At the PET-MAD-S 1.6 (machine-learned potential) level, trigonal BaZn2CTe [P3m1, #156] (on the lattice of BaCd2CTe) shows a C11 of -141.5 GPa, a C12 of 191.6 GPa, a C13 of 11.56 GPa, a C33 of 67.43 GPa and a C44 of 16.91 GPa.
According to MACE-MPA-0+D3(BJ) (machine-learned potential), wurtzite AgBr [P63mc] has a V/N of 30.1 A^3/atom. When AgBr (Fm-3m) is measured, the volume is 24.04 Å³/atom (diffraction).
According to r²SCAN+D3(BJ), orthorhombic CdZn2S2Te [Imm2, #44] (on the lattice of MgZn2S2Te) has an orientationally averaged effective hole mass (harmonic average) of 0.545 m_0.
At the DFT (PBE) level, rhombohedral BiGaN2 [R-3m, #166] (remark: without LO-TO splitting) shows a highest phonon wavenumber at q = 0 (without LO–TO splitting) of 457 cm^-1.